Simulation summary

Compound; Space group; experiment; Theory; Formation energy by the RPA [eV per atom]; Cohesive energy by the RPA [eV per atom]
antifluorite dicalcium silicide; -; Ca2Si (Pnma): formation enthalpy -168 kJ/mol, or -0.5804 eV/atom (powder, 298 K, Knudsen effusion mass spectrometry and microbalance); the RPA on formation and cohesion (on r2SCAN's orbitals); -0.49; 3.01
Y5Sb3O14; #6; -; the RPA on formation and cohesion (on r2SCAN's orbitals); -2.97; 5.87
SiBAsO6; #1; -; the RPA on formation and cohesion (on r2SCAN's orbitals); -2.25; 5.31
Na2TeI6; #149; -; the RPA on formation and cohesion (on r2SCAN's orbitals); -0.71; 1.97